Computed values

crystal  symmetry  case  lab value  functional  remark  result
double perovskite LiBa2ReO6  Fm-3m  -  -  HSE06@PBE  -  theoretical band gap Eg 3.5 eV
Ge2Si3  C2/m  substitutional B impurity at the Si site (next to 4 Ge), substitution level 1/18  -  MS2  doubtful: it includes the strain energy of another functional's geometry  substitution energy E_sub 1.0 eV
intermetallic Sc2Ni2Sn  P4/mbm  (100) surface, 10.5 Å slab  -  LDA  doubtful: it includes the strain energy of another functional's geometry  γ_surf 1.7 J m-2
Si7CGe6  R3m  -  -  PBEsol  -  a-axis length 3.813 Å; lattice parameter c 65.55 Å
LiAuAsCl  Pmmn  (010) surface, 9.5 Å slab  -  PBEsol  -  electronic density of states near the Fermi level (within about 0.2 eV) 0.154 states/eV per atom
lead tin oxide PbSnO2  P4mm  2D sheet, layer count 2  -  rev-vdW-DF2  -  energy of cleavage 0.6 J m-2
In6Ga2BAl3Sb12  P1  -  -  PBEsol  -  excess enthalpy over a mechanical mixture of Cm In2GaAlSb4 and Cm In2BAlSb4 -1.855 meV/atom
intermetallic Fe12Pt3Pd  I4/mmm  neutral missing Pt atom (site 1 of 2), 32-site supercell, all Δμ = 0 relative to the elemental phases  -  PBEsol  -  E_form 2.9 eV
intermetallic Al2Cu  C2/m  (100) surface, 6.7 Å slab  -  r2SCAN  -  electronic density of states near the Fermi level (within about 0.2 eV) 0.497 states/eV per atom
gallium aluminum arsenide GaAl2As3  I-4m2  (100) surface, 6.0 Å slab  -  PBE  -  ionization potential 5.2 eV
silver  R-3m  (10-11) surface, 7.4 Å slab  -  r2SCAN  -  electronic density of states near the Fermi level (within about 0.2 eV) 0.271 states/eV per atom
cerium zirconium oxide Ce2ZrO6  P-3m1  (10-10) surface, 6.5 Å slab  -  PET-OMat-S (machine-learned potential)  -  γ_surf 1.1 J m-2
Hf5CN4  I4/m  (001) surface, 6.8 Å film  -  PBE  -  γ_surf 1.5 J m-2
hcp germanium  P63/mmc  -  Ge (Fd-3m): volume = 22.64 Å³/atom (298 K, diffraction)  LDA  -  volume per atom 18 Å³ per atom
Ga2Al3P3As2  Imm2  (100) surface, 4.0 Å slab  -  LDA  -  electron affinity (EA) 3.8 eV
indium aluminum gallium telluride In5AlGa2Te8  C2  -  -  r2SCAN  -  volume per atom 32 Å³ per atom
vanadium germanide VGe3  Pm-3n  neutral missing vanadium atom, periodic cell with 32 atoms  -  PBEsol  -  electronic density of states near the Fermi level (within about 0.4 eV) 0.674 states/eV per atom; degree of spin polarisation around EF -10.22 %; net spin magnetization integrated over the cell 10.09 μB; highest spin magnetic moment among all atomic sites 1.457 μB
TiNiGe2  Pmn21  (100) surface, 9.8 Å film  -  PBE  -  electronic density of states near the Fermi level (within about 0.2 eV) 0.574 states/eV per atom
silica  P213  neutral missing O atom (site 2 of 2), periodic cell with 24 atoms  -  r2SCAN  doubtful  maximum host-atom displacement 0.963 Å
W2MoSi6  Fmmm  (001) surface, 6.8 Å film  -  PBEsol  -  work function 4.4 eV
SnSi4Ge11  Pm  -  -  r2SCAN  -  excess enthalpy over a mechanical mixture of Pm Sn5Ge11 and Pm Si5Ge11 11.77 meV/atom
chalcopyrite CuGaSe2  I-42d  (110) surface, 17.7 Å film  -  PBE  doubtful: it includes the strain energy of another functional's geometry  γ_surf 0.3 J m-2
willemite-II silicon nitride  I-43d  substitutional Ga impurity at the Si site, substitution level 1/12  -  PET-OMat-S (machine-learned potential)  -  substitution energy E_sub 2.7 eV
lanthanum niobate  I41/a  -  LaNbO4 (monoclinic fergusonite, C2/c): band gap = 4.35 eV (powder, UV-vis diffuse reflectance)  WC  -  theoretical band gap Eg 4.0 eV
hexagonal close-packed titanium  -  -  -  PBE  -  electronic density of states near the Fermi level (within about 0.4 eV) 1.262 states/eV per atom
intermetallic NaBaBi  P-62m  (10-10) surface, 22.3 Å slab  -  HSE06@PBE  -  electron affinity (EA) 2.2 eV
GeSi2N4  Pm  neutral missing Si atom (site 1 of 4), periodic cell with 28 atoms  -  PBEsol  doubtful  highest spin magnetic moment among all atomic sites 0.659 μB
MoGeSi  I4mm  (110) surface, 11.5 Å slab  -  revPBE  -  work function 4.2 eV
niobium disulfide  P63/mmc  neutral S self-interstitial, periodic cell with 24 atoms  -  PBE+D3(BJ)  doubtful  electronic density of states near the Fermi level (within about 0.4 eV) 0.437 states/eV per atom
Ca3GeN  Pm-3m  -  -  PBEsol  -  bulk elastic modulus 60 GPa
magnesium manganese tin germanide MgMn6Sn3Ge3  P-6m2  -  -  LDA  -  electronic density of states near the Fermi level (within about 0.4 eV) 0.709 states/eV per atom; degree of spin polarisation around EF -6.14 %; highest spin magnetic moment among all atomic sites 2.198 μB
Cd2HgS2Se  Cm  (010) surface, 8.3 Å slab  -  Stillinger-Weber (force field)  -  γ_surf 0.8 J m-2